| Formula | Symmetry | System | Theory | Remark | Result | observed |
|---|---|---|---|---|---|---|
| potassium niobium oxide | Pm3̄m, no. 221 | -2.4% uniaxial strain along [111] | GW (G₀W₀@PBE) | - | computed band gap 2.36 eV | - |
| W₂VGeSi₅ | Cm, no. 8 | - | DFT-PBEsol | - | density of states within about 0.2 eV of the Fermi level 0.327 states/eV per atom | - |
| VAlO3 | Pnma | - | DFT-r2SCAN | doubtful: it includes the strain energy of another functional's geometry | energy relative to the R32 structure 45.49 meV/atom | - |
| ZrCrCu₆ | Pmm2, no. 25 | - | MACE-MPA-0 (machine-learned potential) | - | lowest optical phonon at the zone centre (negative if imaginary) 100.2 cm⁻¹ | - |
| MnBi₂Se₂Te₂ | R3m, no. 160 | +1% biaxial strain in the (0001) plane | PBE+D3(BJ) | - | volume 28.1 Å³ per atom | - |
| ordered AlAs₀.₈Sb₀.₂ | R3m, no. 160 | +0.8% uniaxial strain along [0001] | DFT-PBE | - | computed smallest direct gap 0.866 eV | - |
| HfNiSi | F-43m | +0.75% uniaxial strain along [001] | RPBE | - | computed band gap 0.68 eV | - |
| CaF2-type nickel disilicide | - | +2.4% uniaxial strain along [001] | LAK | - | volume 13.3 Å³ per atom | unstrained NiSi2 (Fm-3m): volume = 13.17 Å³/atom (diffraction) |
| SbAl₃PAs₃ | Pm, no. 6 | - | PET-OMAD-S (machine-learned potential) | without LO-TO splitting | highest zone-center phonon frequency 392 cm⁻¹ | - |
| ordered CdSe₀.₇₅S₀.₂₅ | P4̄3m, no. 215 | - | PBEsol0 | - | computed band gap 2.13 eV | - |
| AgCd₂CCl | P4/mmm, no. 123 | - | LAK | doubtful | mean electron effective mass 0.24 electron masses | - |
| TiVO4 | Pmn21 | - | DFT-PBEsol | - | density of states within about 0.4 eV of the Fermi level 0.349 states/eV per atom; spin polarisation near the Fermi level 90.02 %; largest spin moment on one atom 0.886 μB | - |
| Li₂TiWO₆ | P4/m, no. 83 | - | PBE+U | - | computed band gap 1.70 eV | - |
| cubic perovskite CsCaCl3 | Pm-3m | +3% biaxial strain in the (110) plane | DFT-PBE | - | energy relative to the unstrained cell 7.538 meV/atom; mean in-plane stress, positive in tension 1.177 GPa | - |
| Cr3Co3O8 | R-3m | - | DFT-r2SCAN | - | largest spin moment on one atom 2.850 μB | - |
| K₄CoO₃ | Cc, no. 9 | - | DFT-r2SCAN | - | largest spin moment on one atom 2.490 μB | - |
| SrCaSn₂O₆ | P4/mmm, no. 123 | - | rigid-ion Morse (force field) | - | bulk modulus 157 GPa | - |
| Ba₂OI₂ | Cmmm, no. 65 | - | HSE06@PBE | - | computed band gap 3.62 eV | - |
| Al₂NP | P6̄m2, no. 187 | - | PBE+D3(BJ) | - | lowest optical phonon at the zone centre (negative if imaginary) -279.6 cm⁻¹ | - |
| ScBN₂ | C2/m, no. 12 | +1.2% biaxial strain in the (001) plane | DFT-PBE | - | volume 9.5 Å³ per atom | - |
| Co₆HfSiGe₅ | P6mm, no. 183 | - | DFT-PBE | doubtful: it includes the strain energy of another functional's geometry | formation energy -0.31 eV per atom | - |
| MnFe₂O₃ | Cmmm, no. 65 | - | DFT-r2SCAN | - | largest spin moment on one atom 4.510 μB | - |
| 4H-carborundum | P6₃mc, no. 186 | -1.2% biaxial strain in the (0001) plane | DFT (LDA) | - | computed smallest direct gap 3.267 eV | unstrained SiC (cubic, F-43m): smallest direct gap = 6.0 eV (300 K) |
| TaSbO₅ | Pm, no. 6 | +3.6% uniaxial strain along [010], other dimensions held | MACE-MPA-0 (machine-learned potential) | doubtful | energy relative to the unstrained cell 30.50 meV/atom; uniaxial stress, positive in tension 17.80 GPa | - |